{"formula": "B3Ca5FO9", "sg": "Cm", "case": "+1.5% [010] uniaxial strain", "xc": "HSE06", "theoretical E_g (direct) [eV]": 6.036}
{"formula": "HKPd2", "sg": "Fd-3m", "xc": "r2SCAN", "theoretical E_g (direct) [eV]": 0.823}
{"formula": "TlAsTe2", "sg": "R3m", "xc": "LMBJ", "theoretical E_g (direct) [eV]": 0.613}
{"formula": "MgO3Zn2", "sg": "P-3m1", "experiment": "MgO3Zn2 (alloy, P63mc): band gap 3.99 eV (film, optical transmission)", "xc": "r²SCAN50", "theoretical E_g (direct) [eV]": 7.278}
{"formula": "As2F2O6Zr", "sg": "P-3m1", "case": "under 2 GPa pressure", "xc": "r²SCAN+D3(BJ)", "theoretical E_g (direct) [eV]": 4.419}
{"formula": "Sr3BiBr3", "sg": "Pm-3m", "xc": "HISS", "theoretical E_g (direct) [eV]": 2.466, "m_h* (harmonic average over directions) [m0]": 0.343, "shear modulus (VRH average) [GPa]": 17.22, "modulus of elasticity (Hill average) [GPa]": 42.56, "c11 [GPa]": 65.32, "c12 [GPa]": 7.65}
{"formula": "BaSnS3", "sg": "C2/m", "xc": "r²SCAN+SOC", "theoretical E_g (direct) [eV]": 1.098}
{"formula": "β-BeO", "case": "-2% [110] uniaxial strain", "experiment": "unstrained BeO (wurtzite, P63mc): band gap 10.59 eV", "xc": "LDA", "theoretical E_g (direct) [eV]": 7.438}
{"formula": "Pt2SSe", "sg": "P-4m2", "case": "-1% [110] uniaxial strain", "xc": "LDA", "theoretical E_g (direct) [eV]": 0.185}
{"formula": "Mg2Zn3Te5", "sg": "I-4m2", "xc": "PBEsol", "theoretical E_g (direct) [eV]": 1.480}
{"formula": "MgO2Zn", "sg": "I41/amd", "case": "-2.25% equibiaxial strain in (001), other strain components zero", "experiment": "MgO2Zn (alloy, P63mc): band gap 4.5 eV (film)", "xc": "GW (G0W0 from r²SCAN)", "theoretical E_g (direct) [eV]": 5.629}
{"formula": "orthorhombic LaO3Y", "sg": "Pnma", "case": "+2.4% equibiaxial strain in (001), other strain components zero", "xc": "GW (G0W0 from PBEsol)", "theoretical E_g (direct) [eV]": 7.053}
{"formula": "H3Na2Rb", "sg": "Immm", "case": "+0.75% [001] uniaxial strain", "xc": "mBEEF", "theoretical E_g (direct) [eV]": 4.060}
{"formula": "O6ScSr2Ta", "sg": "P4/mmm", "case": "in the Ba2ScTaO6 lattice", "xc": "WC", "theoretical E_g (direct) [eV]": 3.002}
{"formula": "Cs2Sb2STe2Se", "sg": "P1", "xc": "r2SCAN", "theoretical E_g (direct) [eV]": 1.692}
{"formula": "Cd5Hg3S8", "sg": "P3m1", "case": "-1% (0001) biaxial strain", "xc": "HSE06", "theoretical E_g (direct) [eV]": 1.222, "E_strain [meV/atom]": 1.594, "average of the two in-plane principal stresses (tension taken as positive) [GPa]": -0.998}